Calculations on Ag3Ni3Sn2 (space group R3m) with LDA yield a formation energy of 0.1 eV/atom.
In the lab, W2C (phase not stated) shows a formation enthalpy of -6.3 kcal/mol (298 K, combustion calorimetry). Calculations on W2C (space group Pbcn) with PBE yield a formation energy of -0.1 eV/atom.
With r2SCAN, we obtain for Cs3BiSbCl9 (space group P3m1) (remark: doubtful: it includes the strain energy of another functional's geometry) a formation energy of -1.7 eV/atom.
With MACE-MPA-0 (machine-learned potential), we obtain for C4GeSn5 (space group R3m) an atomic volume of 18 Å³/atom.
Calculations on AsIn4P3 (space group R3m) with PBEsol yield a unit-cell parameter a of 4.194 Å, a c-axis lattice parameter of 41.10 Å, a density of 4.990 g/cm³, a mean nearest-neighbour (NN) spacing of 2.555 Å, a shortest bond length from In to its first coordination sphere of 2.544 Å and a largest In–ligand distance in the first coordination shell of 2.630 Å.
Calculations on CaHfO2F2 (space group R3m) with WC yield an atomic volume of 12 Å³/atom.
When unstrained O3SnSr (orthorhombic, Pnma) is measured, the density is 6.56 g/cm³ (powder, X-ray density). With PBE, we obtain for O3SnSr (space group Imma) (ε_[100] = +2.4%, uniaxial) a unit-cell parameter a of 5.931 Å, a lattice parameter b of 8.122 Å, a c-axis lattice parameter of 5.804 Å, a density of 6.042 g/cm³, a mean nearest-neighbour (NN) spacing of 2.176 Å and a shortest bond length from O to its first coordination sphere of 2.083 Å.
With LAK, we obtain for half-Heusler HfNiPb (remark: without LO-TO splitting) a highest Γ-point phonon frequency of 216 cm-1.
Calculations on La2ZnVO6 (space group P4/mmm) with PBE yield a density of states N(E) averaged over approximately EF ± 0.2 eV of 0.299 states/eV per atom, a spin polarization near EF of 76.37 % and a largest atomic spin magnetic moment of 0.842 μB.
With SevenNet-0 (machine-learned potential), we obtain for O6Pb2TiZr (space group Pmm2) (ε_[100] = +0.75%, uniaxial) an E_strained − E_unstrained of 0.278 meV atom⁻¹ and a uniaxial stress (tension positive) of 0.828 GPa.
With LDA, we obtain for AlGaIn2Sb4 (space group Pmm2) (ε_[010] = -1%, uniaxial) an E_strained − E_unstrained of 0.702 meV atom⁻¹ and a uniaxial stress (tension positive) of -0.715 GPa.
Calculations on BaO6SrTi2 (space group Pmm2) (ε_[001] = +2.4%, uniaxial) with PET-MAD-S 1.6 (machine-learned potential) yield an E_strained − E_unstrained of 3.799 meV atom⁻¹ and a uniaxial stress (tension positive) of 3.886 GPa.
With r2SCAN, we obtain for Ga2MgO4 (space group R3m) a G_Hill of 89.37 GPa, a modulus of elasticity (Hill average) of 231.3 GPa, an E − E(Imma) of 26.75 meV atom⁻¹, a ν (Hill average) of 0.294 and an aggregate compressional wave velocity VP of 7.618 km s⁻¹.
Calculations on AlAs2Ga2Sb (space group Imm2) (ε_[100] = -0.75%, uniaxial) with r2SCAN yield a largest Ga–ligand distance in the first coordination shell of 2.602 Å and an average transverse strain of 0.171 %.
Calculations on MoReS3Se (space group P3m1) (-1.5% equibiaxial strain in (0001), other strain components zero) with PBE yield a density of states N(E) averaged over approximately EF ± 0.2 eV of 0.342 states/eV per atom.
With SevenNet-l3i5 (machine-learned potential), we obtain for AlInP2 (space group R3m) (ε_[11-20] = +2.4%, uniaxial) an E_strained − E_unstrained of 3.946 meV atom⁻¹ and a uniaxial stress (tension positive) of 2.261 GPa.
As measured, Se2Ti (P-3m1) has a volume of 21.60 Å³/atom (diffraction). With PBE+rVV10L, we obtain for 1T-Se2Ti an atomic volume of 22 Å³/atom.
Experimentally, F2Sr (Fm-3m) has an electronic permittivity of 2.07 (fluorite) and a refractive index of 1.5 (at 200 nm). With PBE+D3, we obtain for fluorite-type F2Sr a lowest Γ-point phonon frequency excluding acoustic modes (imaginary reported as negative) of 206.6 cm-1, a relative permittivity εr (electronic contribution, averaged over directions) of 2.228, a zero-frequency electronic refractive index (directional average) of 1.493 and a birefringence n∥ − n⊥ relative to the optic axis of 0.000.
With r2SCAN, we obtain for Hf2O6RbSc (space group Amm2) a reciprocal of the direction-averaged inverse hole effective mass of 1.773 m0.
With LDA, we obtain for cubic BaO3Ti (ε_[001] = -1%, uniaxial) an E_strained − E_unstrained of 1.193 meV atom⁻¹ and a uniaxial stress (tension positive) of -2.966 GPa.
With PBEsol, we obtain for a 2D slab of GeS (biaxially strained in plane by -0.5%) a calculated band gap Eg of 1.5 eV.
With rev-vdW-DF2, we obtain for Re4Se3Te5 (space group Pm) a mean Re-site bond distance (CN = 6) of 2.670 Å.
With HSE06@PBE, we obtain for C8PbSi7 (space group Pm) a calculated band gap Eg of 1.8 eV.
With r²SCAN+rVV10, we obtain for Ag2AlCu (space group I-4m2) a calculated band gap Eg of 0.0 eV.